Simulation summary

We ran PBEsol0 on PbTe [P63/mmc] (+1% uniaxial strain along [0001]) and found that its calculated band gap is 1.04 eV. In experiments on unstrained PbTe (rock salt, Fm-3m), the band gap is 0.32 eV (300 K, earlier experiment).